Simulation summary

[DFT-PBEsol] RbNbO3 (R3m): volume = 13.4 Å³ per atom; vs expt.: RbNbO3 (P-1): volume 17.27 Å³/atom (diffraction)
[DFT (r2SCAN)] Pt27Cu5 (Cmmm, orthorhombic): volume = 14.8 Å³ per atom
[DFT-PBEsol] LaIr3B (P-6m2, hexagonal): volume = 15.2 Å³ per atom
[DFT (r2SCAN)] LaPd6Sn (Fm-3m, cubic): volume = 17.2 Å³ per atom
[DFT (r2SCAN)] ZrMoSe (P4/nmm): volume = 20.1 Å³ per atom
[HSEsol] TlIn18Sb5S36 (Pm, monoclinic): volume = 24.1 Å³ per atom
[revTPSS] LaNiSi2 (Cmcm, orthorhombic): volume = 17.6 Å³ per atom
[DFT (r2SCAN)] ordered ScSe0.5S0.5 (R-3m, rhombohedral): volume = 19.0 Å³ per atom
[HSE06+D3] Cd5(SH)S4Cl (Pmn2_1, orthorhombic): volume = 22.6 Å³ per atom
[DFT (r2SCAN)] copper monosulfide (CuS) (R-3m, rhombohedral): volume = 17.5 Å³ per atom; vs expt.: CuS (P63/mmc): volume 16.82 Å³/atom (55 K, diffraction)
[DFT (r2SCAN)] ScNi3Cu2 (Cmmm, orthorhombic): volume = 12.9 Å³ per atom
[r²SCAN+rVV10] Pt2CuAl (I4/mmm, tetragonal): volume = 13.6 Å³ per atom
[DFT (r2SCAN)] Y3IrS6 (Ia-3, cubic): volume = 23.3 Å³ per atom
[r²SCAN+rVV10] MgPtTe4 (P2/m, monoclinic): volume = 26.5 Å³ per atom
[r²SCAN+rVV10] AgCuMgSiTe4 (Pc, monoclinic): volume = 29.0 Å³ per atom
[r²SCAN+rVV10] Ra2P2S6 (C2/m, monoclinic), spin polarization neglected: volume = 25.1 Å³ per atom
[DFT (r2SCAN)] MnFeAl4 (P4/mmm, tetragonal): volume = 13.3 Å³ per atom
[DFT (r2SCAN)] KCa3Ni3Ru6P9 (Fmmm): volume = 17.3 Å³ per atom
[r²SCAN+rVV10] CdSiTe3 (R-3, rhombohedral): volume = 30.4 Å³ per atom
[r²SCAN+rVV10] Hf4In2C3Sb2 (P-3m1, trigonal): volume = 18.6 Å³ per atom
[DFT (r2SCAN)] Cu6Au3Be2Zn4 (Immm, orthorhombic): volume = 12.8 Å³ per atom
[r²SCAN+rVV10] Ca4MgTe5 (R-3m, rhombohedral): volume = 30.9 Å³ per atom
[DFT (r2SCAN)] TiO(SO4)·H2O (P-1, triclinic): volume = 12.1 Å³ per atom
[DFT (r2SCAN)] Lu2CdS4 thiospinel: volume = 24.2 Å³ per atom; vs expt.: volume 23.41 Å³/atom (diffraction)